Measurements on NiGe (Pnma) find a volume of 13.40 Å³/atom (diffraction). MnP-type NiGe was studied in GGA-PBE, where its volume per atom equals 13.9 Å³ per atom.
Within GGA-PBEsol, GaInGe (space group P63/mmc) is found to have a mass density of 6.459 g cm⁻³, a mean NN distance of 2.762 angstrom, a cell length a of 4.389 angstrom, a c of 7.926 angstrom and a ⟨d⟩ from the Ga site to its 3 NNs of 2.534 angstrom.
Within B3LYP, ordered In0.25Ga0.75As0.5Sb0.5 (space group Cmm2) (+2% biaxial strain in the (001) plane) is found to have a calculated minimum vertical band gap of 0.707 eV.
When BaSi2 (orthorhombic, Pnma) is measured, the highest zone-centre phonon is 486 cm⁻¹ (film, Raman microscopy). Within r²SCAN, cubic BaSi2 (space group P4132) (remark: without LO-TO splitting) is found to have a highest optical phonon frequency at Γ of 351 cm⁻¹.
A two-dimensional crystal of ZrTe5 was studied in GGA-PBEsol, where its work function Φ equals 4.45 eV.
Within GGA-PBEsol, CuVCl2F (space group C2/m) (at 3 GPa) (remark: doubtful: it relaxed to a cell whose proportions differ from the given one's by over 8%) is found to have a maximum atom-resolved spin moment of 2.288 μB.
Within GFN1-xTB (tight binding), zinc-blende AlP (space group F-43m) (+1.2% biaxial strain in the (110) plane) is found to have a volume per atom of 21.9 Å³ per atom.
Within GGA-PBEsol, ZrAu2 (space group I4/mmm) is found to have an E_f of -0.64 eV/atom.
Within MACE-MPA-0 (machine-learned potential), ordered PbSe0.5Te0.5 (space group P2/m) (P2/m order) is found to have a volume per atom of 32.8 Å³ per atom.
In the lab, Mo (Im-3m) shows a shear modulus of 125 GPa (bcc, polycrystal), a Young's modulus of 324 GPa (bcc), a C11 of 465 GPa (bcc, single crystal) and a C12 of 172 GPa (cubic, single crystal, 298 K, adiabatic). Mo (space group Im-3m) was studied in GGA-PBEsol, where its density of states at the Fermi level equals 0.582 states/eV per atom, its mean magnitude of the group velocity on the Fermi surface equals 8.237 10⁵ m/s, its Hill shear modulus equals 126.5 GPa, its Young's modulus (Voigt–Reuss–Hill average) equals 330.2 GPa, its stiffness matrix element C11 equals 497.2 GPa and its stiffness matrix element C12 equals 173.8 GPa.
Within GGA-PBE, RuCu2Al (space group F-43m) is found to have a calculated band gap of 0.00 eV.
Within PET-OMAD-S (machine-learned potential), ZnPbTe2 (space group R3m) (remark: without LO-TO splitting) is found to have a highest optical phonon frequency at Γ of 180 cm⁻¹.